Formula, Space group, System, Functional, Cell volume per atom [Å^3/atom], expt.
trigonal Co3Fe2, #156, -2% uniaxial strain along [0001], CHGNet 0.3.0 (machine-learned potential), 10.7, -
Cu3Au-type Ir3Ti, -, at 2 GPa, r2SCAN, 14.2, Ir3Ti (Pm-3m) at ambient pressure: volume 14.21 Å³/atom (diffraction)
monoclinic Br2HfI4In2, #12, -, r2SCAN, 38.5, -
pyrite-type GeN2, Pa-3, +0.5% biaxial strain in the (001) plane, r2SCAN, 8.6, -
trigonal Al3Cu5, #156, -, PBEsol, 12.9, -
rhombohedral CMgTi2, #160, -, PBEsol, 15.1, -
monoclinic CdHgTe4Zn2, #6, Pm order with 46% unlike pairs, MACE-MPA-0+D3(BJ) (machine-learned potential), 31.7, -
monoclinic Bi4S7Sn, #8, -3% uniaxial strain along [100], PBEsol, 24.7, -